Benchmark for ZrCl3 (P63/mcm)

### Lattice constant c
| source | value | notes |
|---|---|---|
| rVV10 | 6.096 Å | calculated |
| optB86b-vdW | 6.021 Å | calculated |
| GGA-PBE | 6.074 Å | calculated |
| vdW-DF-cx | 6.007 Å | calculated |
| PBE+D3(BJ) | 6.007 Å | calculated |
| HSEsol | 6.037 Å | calculated |
| GGA-PBEsol | 6.003 Å | calculated |
| r2SCANh | 6.073 Å | calculated |
| HSE | 6.092 Å | calculated |
| DFT-LDA | 5.946 Å | calculated |
| PBE0 | 6.095 Å | calculated |
| r2SCAN-L | 6.023 Å | calculated |
| optB88-vdW | 6.048 Å | calculated |
| r2SCAN+D3(BJ) | 6.009 Å | calculated |
| experiment | 6.14 Å | β-TiCl3 type, X-ray diffraction |
| experiment | 6.134 Å | β |

### Lattice constant a
| source | value | notes |
|---|---|---|
| HSE06+D3 | 6.264 Å | calculated |
| r2SCAN0 | 6.596 Å | calculated |
| DFT-LDA | 6.171 Å | calculated |
| r2SCAN-L | 6.506 Å | calculated |
| rVV10 | 6.313 Å | calculated |
| PBE0 | 7.164 Å | calculated |
| GGA-PBEsol | 6.722 Å | calculated |
| HSE | 7.171 Å | calculated |
| r2SCANh | 6.581 Å | calculated |
| GGA-PBE | 7.26 Å | calculated |
| PBE+D3(BJ) | 6.331 Å | calculated |
| optB88-vdW | 6.345 Å | calculated |
| HSEsol | 6.73 Å | calculated |
| PBE+D3 | 6.354 Å | calculated |
| experiment | 6.36 Å | β-TiCl3 type, X-ray diffraction |
| experiment | 6.384 Å | β |
| experiment | 6.383 Å | - |